DFT results

Calculations on CsHoZnTe3 in Cmcm with DFT-PBE yield a formation enthalpy of -1.1 eV per atom. With r2SCAN0, we obtain for dithallium telluride (Tl2Te) in C2/c a theoretical Eg^dir of 1.75 eV. Calculations on Ge3Ru2 in P-4c2 with DFT-PBEsol yield a formation enthalpy of -0.4 eV per atom. With DFT-r2SCAN, we obtain for monoclinic zinc diarsenide an atomisation energy per atom of 2.62 eV per atom. With B3LYP, we obtain for Heusler AlCo2Ti a formation enthalpy of -0.7 eV per atom. Experimentally, it has a formation enthalpy of -220 kJ/mol, or -0.57 eV/atom (powder, 298 K, high-temperature direct synthesis calorimetry). Calculations on BaLa2In2S7 in Pbam with revPBE+D3 yield a formation enthalpy of -1.7 eV per atom. Calculations on thorium(IV) nitride (Th3N4) in R-3m with DFT (LDA) yield a mean atomic volume of 16 Å^3/atom. Experimentally, Th3N4 (R-3m) has a volume of 16.94 Å³/atom (diffraction). With DFT-HSE06, we obtain for Eu3Fe5O12 in Ia-3d a single-crystal elastic constant C33 of 266 GPa, a single-crystal elastic constant C44 of 75.4 GPa and a single-crystal elastic constant C66 of 75.4 GPa. Measurements on it find a C44 of 76.2 GPa (garnet, single crystal, 300 K). With HSE06+D3, we obtain for CeRu4Sb12 in Im-3 a length of lattice vector a of 9.132 Å. When it is measured, a = 9.266 Å (filled skutterudite). With SCAN, we obtain for Li2O6TeW in P2_1/c a length of lattice vector a of 5.375 Å, a cell length b of 12.936 Å, a cell parameter along the c axis of 8.475 Å and a β angle of 124.85 deg. With DD-r2SCANH with r2SCAN's spin-orbit coupling, we obtain for yellow indium(I) chloride (on the r2SCAN structure) a theoretical energy gap of 3.2 eV. With AM05, we obtain for Na2Ti2Sb2O in I4/mmm a spin moment per Ti atom of 0.00 Bohr magnetons.